Computed values

Calculations on Li substituting for Sn in 2H-SnS2 (P-3m1) (16.7% Li) with r2SCAN+rVV10 yield a calculated widest gap near the Fermi level of 0.730 eV and a calculated gap between filled and empty levels of 0.000 eV. When undoped SnS2 (2H polytype, hexagonal layered, P-3m1) is measured, the band gap is 2.25 eV (single crystal, 300 K, FTIR optical absorption).
Calculations on a neutral O monovacancy (VO) (site 6 of 9) in monoclinic Ti<sub>3</sub>Pb<sub>2</sub>SrO<sub>9</sub> (Pm, #6) (30-site supercell) with MS-B86bl yield a calculated widest gap near the Fermi level of 1.597 eV and a calculated gap between filled and empty levels of 0.522 eV.
With HSE06 hybrid DFT, we obtain for orthorhombic Al<sub>5</sub>GaPAs<sub>5</sub> (Pmm2, #25) a calculated widest gap near the Fermi level of 2.031 eV and a calculated gap between filled and empty levels of 2.031 eV.
Calculations on a neutral Se monovacancy (VSe) (next to 2 Hg and 2 Zn) in triclinic ZnHgSeTe (P1, #1) (32-site supercell) with SOGGA11-X yield a calculated widest gap near the Fermi level of 3.219 eV and a calculated gap between filled and empty levels of 3.219 eV.